Computed values

Q: What does r2SCAN give for Cu4O3 in I41/amd (-1.6% biaxial strain in the (110) plane)?
A: The calculated E$_{g}$ is 0.00 eV.
As measured, Cu4O3 (I41/amd) has a band gap of 1.5 eV (film, optical absorption).

Q: What does PBEsol+DMFT give for YCuO$_{3}$ in #221 (on the lattice of LaCuO3)?
A: The calculated E$_{g}$ is 0.00 eV.

Task: estimate the HSE06 result for La$_{4}$Ti$_{3}$O$_{12}$ in #148 (-1% biaxial strain in the (11-20) plane).
Answer: calculated E$_{g}$ 4.46 eV
In experiments on La4Ti3O12 (R-3), the optical gap is 3.9 eV (at an unstated temperature, from a diffuse-reflectance Tauc plot, on a powder).

Task: estimate the MS-B86bl result for LaAgSbF in P4/nmm.
Answer: calculated E$_{g}$ 0.00 eV

Q: What does BLYP give for Mg$_{3}$HgTi$_{4}$N$_{8}$ in #1?
A: The calculated E$_{g}$ is 1.94 eV.

Task: estimate the revTPSS result for ilmenite-type silver antimonate (remark: doubtful: the gap is so narrow that the bands may be crossed or inverted).
Answer: calculated E$_{g}$ 0.13 eV
In experiments on it, the band gap is 2.5 eV (ilmenite, ceramic, 300 K, spectroscopic ellipsometry).

Q: What does PBEsol give for Ti$_{2}$AlN in #194?
A: The calculated E$_{g}$ is 0.00 eV.
As measured, it has a band gap of 0 eV (MAX phase, a metal, no gap).

Task: estimate the DD-PBE0 result for C$_{6}$H$_{8}$N$_{8}$O$_{8}$ in #12 (at 6 GPa).
Answer: calculated E$_{g}$ 1.98 eV

Q: What does GW (G₀W₀@r2SCAN) give for SbSe$_{2}$ in #12 (-2% biaxial strain in the (001) plane)?
A: The calculated E$_{g}$ is 1.21 eV.

Q: What does r2SCAN+D3(BJ) give for BAsH5Br in Cmc21?
A: The calculated E$_{g}$ is 5.12 eV.

Q: What does HSE06@PBE give for SnZnO2 in P21/m?
A: The calculated E$_{g}$ is 1.61 eV.

Task: estimate the TM result for Hg$_{8}$S$_{3}$Se$_{4}$Te in #123.
Answer: calculated E$_{g}$ 0.00 eV

Q: What does PBEsol+D3(BJ) give for MgCd5S4Te2 in P3m1?
A: The calculated E$_{g}$ is 0.00 eV.

Q: What does HSE06 give for Ag$_{3}$PSe$_{4}$ in #31 (remark: doubtful: this method may have relaxed the cell to another structure than the given one)?
A: The calculated E$_{g}$ is 1.36 eV.

Task: estimate the HSE06 result for CrTi$_{2}$HfN$_{4}$ in #65 (+1% uniaxial strain along [010]).
Answer: calculated E$_{g}$ 0.00 eV

Task: estimate the LDA result for TiNiSi-type TiPtGe (+1.5% shear strain between [001] and [100]).
Answer: calculated E$_{g}$ 0.00 eV

Q: What does rVV10 give for Cu$_{2}$Te (copper(I) telluride) in #63 (-2% biaxial strain in the (010) plane)?
A: The calculated E$_{g}$ is 0.00 eV.
In experiments on unstrained Cu2Te (phase not stated), the optical gap is 1.04 eV (approximate, optical).

Q: What does HSE06 give for Zn2GeAs3 in Cm (on the lattice of Zn2SnAs3)?
A: The calculated E$_{g}$ is 0.00 eV.

Q: What does HSE06 give for Mn$_{3}$PO$_{7}$ in #160 (remark: doubtful)?
A: The calculated E$_{g}$ is 0.46 eV.

Task: estimate the PBEsol result for K2PdS2 in Immm.
Answer: calculated E$_{g}$ 1.03 eV

Q: What does r2SCANh give for In$_{2}$Ga$_{3}$Al$_{3}$As$_{8}$ in #156?
A: The calculated E$_{g}$ is 1.26 eV.

Q: What does HSE06+D3(BJ) give for C$_{17}$H$_{15}$NO$_{4}$ in #1 (+1% biaxial strain in the (001) plane)?
A: The calculated E$_{g}$ is 3.37 eV.

Task: estimate the HSE06 result for Ti$_{2}$SnS$_{4}$Te$_{2}$ in #8.
Answer: calculated E$_{g}$ 0.00 eV

Task: estimate the LDA result for Ca$_{2}$Co$_{2}$CuO$_{5}$ in #38.
Answer: calculated E$_{g}$ 0.00 eV